{"compound": "Cd₃STeSe", "space_group": "Pmm2, no. 25", "system": "1:1 superlattice", "method": "PET-OMAD-S+D3(BJ) (machine-learned potential)", "bulk modulus [GPa]": 54}
{"compound": "MnFeCo", "space_group": "I4mm, no. 107", "method": "PBEsol", "DOS within ~0.4 eV of E_F [states/eV per atom]": 1.211, "spin polarization near the Fermi level [%]": 24.05, "maximum site-projected spin moment [Bohr magnetons]": 2.189}
{"compound": "Hf₂Ti₂CN", "space_group": "I-4m2, no. 119", "system": "1:1 superlattice", "method": "MACE-MPA-0 (machine-learned potential)", "atomic volume [Å³ per atom]": 14.4}
{"compound": "MnFe₂Co", "space_group": "Pmmm, no. 47", "method": "PBE", "DOS within ~0.4 eV of E_F [states/eV per atom]": 0.986, "spin polarization near the Fermi level [%]": 40.01, "maximum site-projected spin moment [Bohr magnetons]": 2.581}
{"compound": "cubic LaGaO₃", "method": "PBE", "remark": "doubtful: it includes the strain energy of another functional's geometry", "E_f [eV per atom]": -2.55}
{"compound": "chalcopyrite CuGaSe₂", "method": "r2SCAN", "directional harmonic mean hole mass ⟨1/m_h*⟩⁻¹ [m_e]": 0.150, "measured": "hole mass = 1.2 m_e"}
{"compound": "FeCoPt₄Ni₂", "space_group": "Pmmm, no. 47", "system": "1:1 superlattice", "method": "EAM (force field)", "atomic volume [Å³ per atom]": 12.7}
{"compound": "SnS2", "system": "sheet", "method": "r²SCAN+D3(BJ)", "E_vac − E_VBM [eV]": 7.09}
{"compound": "AgAlSeS", "space_group": "I2₁2₁2₁, no. 24", "system": "1:1 superlattice", "method": "PW91", "atomic volume [Å³ per atom]": 23.7}
{"compound": "hcp Pd", "method": "MEAM (force field)", "atomic volume [Å³ per atom]": 14.7, "measured": "Pd (Fm-3m): volume = 14.71 Å³/atom (diffraction)"}
{"compound": "Sb2Se2Te", "system": "sheet, two layers, turned 180°, Se over Se", "method": "LDA", "E_vac − E_CBM [eV]": 4.88}
{"compound": "Co₆NiPd", "space_group": "Pmm2, no. 25", "system": "1:1 superlattice", "method": "EAM (force field)", "bulk modulus [GPa]": 180}